At the DD-RSH-CAM level, a Se atom occupying a B lattice site (Se_B) in chalcopyrite CuBS2 (substituted fraction x = 1/10) (remark: doubtful) shows a theoretical largest energy gap near the Fermi level of 0.945 eV. Experiment gives undoped CuBS2 (I-42d) a band gap of 3.61 eV (powder, UV-Vis diffuse reflectance).
At the sX-LDA level, a Mn atom occupying a Sb lattice site (Mn_Sb) (site 2 of 2) in Ge1 Sb2 Te4 in R3m (substituted fraction x = 1/8) (remark: doubtful: the moment doesn't fit the electron count, so bands are partly filled on this k-mesh) shows a theoretical largest energy gap near the Fermi level of 0.399 eV, a theoretical energy separation between the highest filled and lowest empty states of 0.000 eV, a total magnetization of the cell of 4.5 μB and a maximum local spin moment of 4.688 μB.
According to CAM-B3LYP, a neutral Zn-on-Mg antisite (Zn_Mg) (site 2 of 3) in Cd1 Mg3 O8 Zn4 in P3m1 (48 atoms per supercell) has a theoretical largest energy gap near the Fermi level of 5.138 eV and a theoretical energy separation between the highest filled and lowest empty states of 5.138 eV.
At the rev-vdW-DF2 level, a Bi atom occupying a Mo lattice site (Bi_Mo) (site 2 of 3) in Mo2 Se3 Te1 in Imm2 (with 12.5% bismuth) shows a theoretical largest energy gap near the Fermi level of 0.243 eV and a theoretical energy separation between the highest filled and lowest empty states of 0.000 eV. Experiment gives Mo2 Se3 Te1 (alloy, P63/mmc) an optical gap of 1.42 eV (1 layer, photoluminescence peak).
At the HSE level, P substituting for N (next to 1 Si) in HfGe4SiN8 in R3m (1 in 32) shows a theoretical largest energy gap near the Fermi level of 1.448 eV and a theoretical energy separation between the highest filled and lowest empty states of 1.448 eV.
According to r²SCAN, Pb substituting for In in In2V2O7 in C2/m (12.5% Pb) has a theoretical largest energy gap near the Fermi level of 1.316 eV and a theoretical energy separation between the highest filled and lowest empty states of 0.101 eV.
According to PBE0-1/3, an In atom occupying an Al lattice site (In_Al) (site 3 of 7) in Al7 Ga1 Sb8 in P3m1 (substituted fraction x = 1/21) has a theoretical largest energy gap near the Fermi level of 2.357 eV and a theoretical energy separation between the highest filled and lowest empty states of 2.357 eV.
According to TPSSh, the neutral Se vacancy (V_Se) (site 1 of 4) in K1 La1 Se4 Si1 in P2_1 (28 atoms per supercell) has a theoretical largest energy gap near the Fermi level of 2.557 eV and a theoretical energy separation between the highest filled and lowest empty states of 2.557 eV.
According to HISS, a two-dimensional structure of P2 Si1 has a theoretical largest energy gap near the Fermi level of 2.646 eV and a theoretical energy separation between the highest filled and lowest empty states of 2.646 eV.
According to HSE, a Sc atom occupying an Y lattice site (Sc_Y) in orthorhombic YTiO3 (substituted fraction x = 1/8) has a theoretical largest energy gap near the Fermi level of 2.889 eV, a theoretical energy separation between the highest filled and lowest empty states of 2.064 eV, a total magnetization of the cell of 8 μB and a maximum local spin moment of 0.729 μB. As measured, undoped YTiO3 (Pnma) has a band gap of 1.0 eV (Mott gap, approximate).
At the rev-vdW-DF2 level, WMo3Se4Te4 in Pmm2 shows a theoretical largest energy gap near the Fermi level of 0.755 eV and a theoretical energy separation between the highest filled and lowest empty states of 0.755 eV.
At the B3LYP level, LiNbO3-type ZnGeO3 in R3c shows a theoretical largest energy gap near the Fermi level of 3.590 eV and a theoretical energy separation between the highest filled and lowest empty states of 3.590 eV.
According to HSE, a Sn atom occupying an Y lattice site (Sn_Y) in O7 Si2 Y2 in P2_1/m (substituted fraction x = 1/8) has a theoretical largest energy gap near the Fermi level of 2.742 eV, a theoretical energy separation between the highest filled and lowest empty states of 1.330 eV, a total magnetization of the cell of 1 μB and a maximum local spin moment of 0.223 μB.
At the GGA-PBEsol level, half-Heusler VCoGe shows a theoretical largest energy gap near the Fermi level of 0.684 eV and a theoretical energy separation between the highest filled and lowest empty states of 0.684 eV.
At the r²SCAN level, a Zr atom occupying a Hf lattice site (Zr_Hf) in a sheet of Hf1 S2 (substituted fraction x = 1/16) shows a theoretical largest energy gap near the Fermi level of 1.669 eV and a theoretical energy separation between the highest filled and lowest empty states of 1.669 eV.
At the rev-vdW-DF2 level, I6 La1 Na1 Tl2 in R3 shows a theoretical largest energy gap near the Fermi level of 3.066 eV and a theoretical energy separation between the highest filled and lowest empty states of 3.066 eV.
At the DFT-LDA level, Br5 Li3 Tl2 in C2/m shows a theoretical largest energy gap near the Fermi level of 2.942 eV and a theoretical energy separation between the highest filled and lowest empty states of 2.942 eV.
According to r2SCAN+rVV10, elpasolite K2NaCrF6 has a theoretical largest energy gap near the Fermi level of 3.616 eV and a theoretical energy separation between the highest filled and lowest empty states of 3.616 eV.
At the HSEsol level, a neutral W-on-Cr antisite (W_Cr) in inverse trirutile Cr2WO6 in P4_2/mnm (36 atoms per supercell) (remark: not the ground state) shows a theoretical largest energy gap near the Fermi level of 0.495 eV, a theoretical energy separation between the highest filled and lowest empty states of 0.495 eV, a total magnetization of the cell of 20 μB and a maximum local spin moment of 2.879 μB.
According to HSE, Zn substituting for Al (site 2 of 2) in ScAl2B3N6 in Cm (1 in 6) has a theoretical largest energy gap near the Fermi level of 2.824 eV, a theoretical energy separation between the highest filled and lowest empty states of 0.744 eV, a total magnetization of the cell of 1 μB and a maximum local spin moment of 0.217 μB.
At the HSE level, a neutral Se interstitial in MgZn7S4Se4 in P1 (32-atom cell) shows a theoretical largest energy gap near the Fermi level of 2.390 eV and a theoretical energy separation between the highest filled and lowest empty states of 2.390 eV.
At the B3LYP level, Cd4 Hg1 S3 Te2 in Cm shows a theoretical largest energy gap near the Fermi level of 1.310 eV and a theoretical energy separation between the highest filled and lowest empty states of 1.310 eV.
According to r²SCAN, a Cu atom occupying a Cd lattice site (Cu_Cd) (site 1 of 3) in Cd3 Mg2 S1 Te4 in Cm (substituted fraction x = 1/9) has a theoretical largest energy gap near the Fermi level of 1.533 eV and a theoretical energy separation between the highest filled and lowest empty states of 0.000 eV.
According to HSE, a Li atom occupying a Na lattice site (Li_Na) in K1 Na1 O6 Ru2 in C2/c (with 25% lithium) (remark: not the ground state) has a theoretical largest energy gap near the Fermi level of 2.301 eV, a theoretical energy separation between the highest filled and lowest empty states of 2.301 eV, a total magnetization of the cell of 8 μB and a maximum local spin moment of 0.486 μB.